DFT (r2SCAN) run on Li₂SiO₃ (dilithium metasilicate) (space group No. 36) finished: lattice constant a = 9.351 Å, lattice constant b = 5.353 Å, lattice constant c = 4.656 Å, density = 2.564 g/cm³, mean distance to the nearest neighbour = 1.718 Å, shortest distance between two atoms = 1.596 Å; vs experiment: a = 9.394, b = 5.404, c = 4.649 Å (298 K, diffraction, on the paper's own axes), density 2.48 g/cm³
DFT-PBEsol run on SiO₂ (silicon dioxide) (space group No. 5) finished: lattice constant a = 7.626 Å, lattice constant b = 11.99 Å, lattice constant c = 4.932 Å, β of the conventional cell = 113.8 °
r2SCAN+D3(BJ) run on HfSeTe₃Zr (space group No. 8), As_Te center (site 2 of 3), 1 out of 18 finished: lattice constant a = 14.90 Å, lattice constant b = 3.906 Å, lattice constant c = 6.782 Å, mean distance from the doped site to its 3 nearest neighbours = 2.617 Å, change in volume per atom = -1.414 %
DFT (r2SCAN) run on C₂ClCsN₂Ni (space group No. 139) finished: lattice constant a = 7.100 Å, lattice constant c = 11.02 Å
DFT (r2SCAN) run on NiSi₁₁Zr₁₂ (space group No. 44) finished: lattice constant a = 7.487 Å, lattice constant b = 11.36 Å, lattice constant c = 9.950 Å
DFT (r2SCAN) run on AgS₄YZr (space group No. 74), As_S center (next to 1 Ag, 2 Y and 1 Zr), 1 out of 16 finished: lattice constant a = 7.583 Å, lattice constant b = 7.917 Å, lattice constant c = 11.10 Å, mean distance from the doped site to its 4 nearest neighbours = 2.710 Å, change in volume per atom = 0.604 %
DFT (r2SCAN) run on Cd2Zn3Se5 (space group I-4m2), Cu substituting for Zn (site 1 of 2), 1 in 9 finished: lattice constant a = 4.121 Å, lattice constant c = 29.28 Å, mean distance from the doped site to its 4 nearest neighbours = 2.421 Å, change in volume per atom = -0.712 %
DFT (r2SCAN) run on Rh₃Ru₄ (space group No. 176) finished: lattice constant a = 7.165 Å, lattice constant c = 4.277 Å, density = 12.45 g/cm³, mean distance to the nearest neighbour = 2.643 Å, shortest distance between two atoms = 2.631 Å
DFT (r2SCAN) run on Hg14Zn2AsTe15 (space group Cm) finished: lattice constant a = 15.83 Å, lattice constant b = 9.146 Å, lattice constant c = 15.93 Å
DFT (r2SCAN) run on Ni₃P₄RuY₂ (space group No. 115), Sb_P center (site 2 of 3), 1 out of 16 finished: lattice constant a = 3.993 Å, lattice constant c = 9.292 Å, mean distance from the doped site to its 4 nearest neighbours = 2.424 Å, change in volume per atom = 2.056 %
DFT (r2SCAN) run on AgCa₂Pd₄Sb₃ (space group No. 115) finished: lattice constant a = 4.500 Å, lattice constant c = 10.81 Å
DFT (r2SCAN) run on Al₃B₁₀Mg₂ (space group No. 191), Ga_Al center (site 1 of 2), 16.7% Ga-doped finished: lattice constant a = 3.029 Å, lattice constant c = 16.74 Å, mean distance from the doped site to its 12 nearest neighbours = 2.414 Å, change in volume per atom = 0.881 %